First-principles data

BaCr2As2 (space group I4/mmm)
functional: DFT (PBEsol)
remark: not the ground state
magnetic moment: 0.9 Bohr magnetons per atom

Sn2S2SeTe (space group P3m1), Sb substituting for Te, under -0.75% of biaxial strain in the (0001) plane (on the ordered crystal's own axes), 1 in 4
functional: PBE+D3(BJ)
a: 3.764 Å
cell length c: 12.55 Å
average bond length at the dopant site (3 nearest neighbors): 2.863 Å
atomic volume change ΔΩ/Ω0: 2.388 %

Cs2PbSnI3Cl3 (space group Pmmm)
functional: HSEsol
theoretical bandgap: 1.6 eV

ordered Hf0.5Zr0.5O2 (space group P21/m), (010) face, 7.1 Å film
functional: DFT (PBEsol)
ionization potential: 5.9 eV

Sb2AsNF (space group C2/m)
functional: PET-MAD-S 1.6 (machine-learned potential)
volume per atom: 21 Å^3/atom

ordered Sn0.25Si0.25Ge0.5O2 (space group P2)
functional: SevenNet-l3i5 (machine-learned potential)
enthalpy of formation: -1.8 eV atom⁻¹

Ta5NbFe7 (space group R3m)
functional: DFT (PBE)
remark: doubtful: it includes the strain energy of another functional's geometry
E_mix (ref. Ta6Fe7 and Nb6Fe7, both R-3m): 0.086 meV atom⁻¹

Pt2Si (space group I4/mmm)
functional: DFT (PBEsol)
a: 3.929 Å
cell length c: 5.945 Å
volumetric mass density: 15.14 g/cm³
mean nearest-neighbour distance: 2.463 Å
average distance between Si and its 8 nearest neighbours: 2.463 Å
lab value: a = 3.933, c = 5.91 Å, density 16.268 g/cm³ (X-ray)